DFT results

| Formula | Symmetry | System | experimental value | Method | Remark | Result |
|---|---|---|---|---|---|---|
| silicon carbide | P3m1, no. 156 | neutral oxygen interstitial defect, simulation box of 40 atoms | undoped SiC (phase not stated): band gap 3.0 eV (298 K) | MS2 | - | calculated widest gap in the density of states around EF 1.714 eV; calculated energy gap between occupied and unoccupied states 1.714 eV |
| chalcopyrite zinc germanium arsenide | I-42d, no. 122 | neutral vacancy on the arsenic sublattice, simulation box of 32 atoms | undoped ZnGeAs2 (I-42d): band gap 1.15 eV | DFT-r2SCAN | doubtful: the moment doesn't fit the electron count, so bands are partly filled on this k-mesh | calculated widest gap in the density of states around EF 0.350 eV; calculated energy gap between occupied and unoccupied states 0.000 eV |
| Al2InScO6 | R3, no. 146 | neutral vacancy on the scandium sublattice, simulation box of 40 atoms | - | DFT (LDA) | - | calculated widest gap in the density of states around EF 2.797 eV; calculated energy gap between occupied and unoccupied states 0.000 eV |
| GeS2 | Ibam | Al substituting for Ge, under -2.4% of biaxial strain in the (001) plane, 1 in 12 | undoped GeS2 (amorphous): optical gap 3.07 eV (298 K, Tauc gap) | PBE0 | - | calculated widest gap in the density of states around EF 2.365 eV; total spin magnetic moment of the cell 1 μB; maximum local spin moment 0.148 μB |
| mixed-valence perovskite AuCsCl3 | - | neutral vacancy on the cesium sublattice, simulation box of 30 atoms | - | DFT-PBEsol | doubtful | calculated widest gap in the density of states around EF 1.260 eV |
| Zr3HfO8 | I-42m, no. 121 | - | - | HSEsol | - | calculated widest gap in the density of states around EF 5.723 eV; calculated energy gap between occupied and unoccupied states 5.723 eV |
| wurtzite ZnSe | P63mc | Fe substituting for Zn, under +2% of biaxial strain in the (0001) plane, 5.56% Fe | undoped ZnSe (wurtzite, P63mc): band gap 2.8 eV (0 K, direct) | DFT-HSE06 | doubtful | calculated widest gap in the density of states around EF 2.147 eV |
| ZnK4P2 | R-3m, no. 166 | neutral vacancy on the zinc sublattice, simulation box of 28 atoms | - | DFT-HSE06 | - | calculated widest gap in the density of states around EF 0.965 eV; calculated energy gap between occupied and unoccupied states 0.598 eV; total spin magnetic moment of the cell 0.012 μB; maximum local spin moment 0.000 μB |
| SnSi7 | R3, no. 146 | - | - | B3LYP | - | calculated widest gap in the density of states around EF 0.799 eV; calculated energy gap between occupied and unoccupied states 0.799 eV |
| Ga3InSe4 | P3m1, no. 156 | at a (0001) biaxial strain of -1% | - | r²SCAN+D3(BJ) | - | calculated widest gap in the density of states around EF 1.235 eV; calculated energy gap between occupied and unoccupied states 1.235 eV |
| AlF3 | Pm-3m | - | AlF3 (R-3c): band gap 11.0 eV (approximate value) | DFT-PBEsol | - | calculated widest gap in the density of states around EF 7.559 eV; calculated energy gap between occupied and unoccupied states 7.559 eV |
| WMoO4 | P-6m2 | - | - | HSE06@PBE | - | calculated widest gap in the density of states around EF 1.233 eV; calculated energy gap between occupied and unoccupied states 1.233 eV |
| tetragonal rutile tin dioxide | - | germanium substitutional on tin, substitution level 1/8 | undoped SnO2 (P42/mnm): band gap 3.6 eV (300 K, optical) | PBE0@PBE | - | calculated widest gap in the density of states around EF 3.498 eV; calculated energy gap between occupied and unoccupied states 3.498 eV |
| AlInBN3 | Cm, no. 8 | neutral antisite aluminum on the indium sublattice (site 2 of 2), simulation box of 36 atoms | - | HSE06@PBE | - | calculated widest gap in the density of states around EF 2.257 eV; calculated energy gap between occupied and unoccupied states 2.257 eV |
| CdAg4SrO4 | C2, no. 5 | neutral vacancy on the silver sublattice (site 1 of 2), simulation box of 30 atoms | - | DFT-PBE | doubtful: the moment doesn't fit the electron count, so bands are partly filled on this k-mesh | calculated widest gap in the density of states around EF 0.688 eV; calculated energy gap between occupied and unoccupied states 0.000 eV |
| MoSSe | Pnma, no. 62 | - | MoSSe (P3m1): optical gap 1.68 eV (film, 1 layer, photoluminescence) | HSE06@PBE | - | calculated widest gap in the density of states around EF 1.347 eV; calculated energy gap between occupied and unoccupied states 1.347 eV |
| zinc silicon nitride | R3m, no. 160 | - | - | SCAN | - | calculated widest gap in the density of states around EF 1.051 eV; calculated energy gap between occupied and unoccupied states 1.051 eV |
| SnC | P63mc | neutral Sn vacancy (site 1 of 2), 32-atom cell | - | DFT-HSE06 | doubtful: the moment doesn't fit the electron count, so bands are partly filled on this k-mesh | calculated widest gap in the density of states around EF 0.252 eV; calculated energy gap between occupied and unoccupied states 0.000 eV; total spin magnetic moment of the cell 1.499 μB; maximum local spin moment 0.396 μB |
| Ga3PAsSb | Imm2 | - | - | DFT-PBEsol | - | calculated widest gap in the density of states around EF 0.253 eV; calculated energy gap between occupied and unoccupied states 0.253 eV |
| Co2ZnS4 | I41/amd, no. 141 | selenium substitutional on sulfur, substitution level 1/16 | - | RPBE | - | calculated widest gap in the density of states around EF 0.580 eV; calculated energy gap between occupied and unoccupied states 0.580 eV |
| Mo3WTe8 | P-6m2, no. 187 | antimony substitutional on tellurium (site 4 of 4), 12.5% Sb doping | - | r²SCAN+rVV10 | - | calculated widest gap in the density of states around EF 0.355 eV; calculated energy gap between occupied and unoccupied states 0.000 eV |
| Sn3GeSi2N8 | C2, no. 5 | indium substitutional on silicon, substitution level 1/4 | - | DFT-PBE | doubtful | calculated widest gap in the density of states around EF 0.676 eV |
| GaSBr | Pmmn, no. 59 | - | - | HSE06@PBE | - | calculated widest gap in the density of states around EF 2.154 eV; calculated energy gap between occupied and unoccupied states 2.154 eV |
| antimony sulfoiodide | Pnma, no. 62 | - | band gap 1.89 eV (paraelectric orthorhombic Pnma, single crystal, 300 K, optical absorption spectroscopy) | HSE06@PBE | - | calculated widest gap in the density of states around EF 2.243 eV; calculated energy gap between occupied and unoccupied states 2.243 eV |
| BiSb3SeTe5 | Cm, no. 8 | neutral vacancy on the antimony sublattice (site 3 of 3), simulation box of 30 atoms | - | DFT-HSE06 | - | calculated widest gap in the density of states around EF 0.388 eV; calculated energy gap between occupied and unoccupied states 0.000 eV |
| MoWS4 | - | free-standing 2D crystal | - | DFT-PBE | - | calculated widest gap in the density of states around EF 1.706 eV; calculated energy gap between occupied and unoccupied states 1.706 eV |
| Ge3Si3N8 | C2 | neutral N vacancy (site 4 of 4), 28-atom cell | - | TPSS | - | calculated widest gap in the density of states around EF 1.003 eV; calculated energy gap between occupied and unoccupied states 0.026 eV |
| Al3Ga2InTe6 | - | free-standing 2D crystal | - | HSEsol | - | calculated widest gap in the density of states around EF 2.401 eV; calculated energy gap between occupied and unoccupied states 2.401 eV |
| aluminum selenide | R3, no. 146 | antimony substitutional on selenium (site 2 of 4), substitution level 1/24 | undoped Al2Se3 (wurtzite, P63mc): band gap 3.1 eV (298 K) | HSE06+D3(BJ) | - | calculated widest gap in the density of states around EF 1.777 eV; calculated energy gap between occupied and unoccupied states 0.239 eV; total spin magnetic moment of the cell 1 μB; maximum local spin moment 0.094 μB |
| Al4InP3As2 | Imm2, no. 44 | zinc substitutional on aluminum (site 3 of 4), substitution level 1/12 | - | DFT-r2SCAN | - | calculated widest gap in the density of states around EF 1.657 eV; calculated energy gap between occupied and unoccupied states 0.000 eV |
| GeSi7 | Amm2, no. 38 | arsenic substitutional on germanium, substitution level 1/4 | - | DFT-PBEsol | - | calculated widest gap in the density of states around EF 0.252 eV; calculated energy gap between occupied and unoccupied states 0.000 eV |
| Cd2SeTe | P-4m2, no. 115 | - | - | DFT-PBEsol | - | calculated widest gap in the density of states around EF 0.286 eV; calculated energy gap between occupied and unoccupied states 0.286 eV |